How well do first-principles methods describe AuCl2 (P-1)?

### Volume
| source | value | notes |
|---|---|---|
| rev-vdW-DF2 | 25.26 Å³/atom | calculated |
| r2SCAN+D4 | 25.38 Å³/atom | calculated |
| r2SCAN+rVV10 | 24.7 Å³/atom | calculated |
| expt. | 25.38 Å³/atom | diffraction |